r2SCAN+D4 predicts that TiS2C2N2Cl2 (P2/c) has a calculated direct band gap of 1.86 eV. HSE06 hybrid DFT predicts that KGaSe2 (I4/mcm) has a calculated direct band gap of 3.28 eV. HSE06 hybrid DFT gives ReMo2NbTe8 (Pmm2) a calculated direct band gap of 1.13 eV. r2SCAN meta-GGA gives orthorhombic germanium(II) sulfide a calculated direct band gap of 1.36 eV. When it is measured, the smallest direct gap is 1.6 eV (single crystal, room-temperature absorption).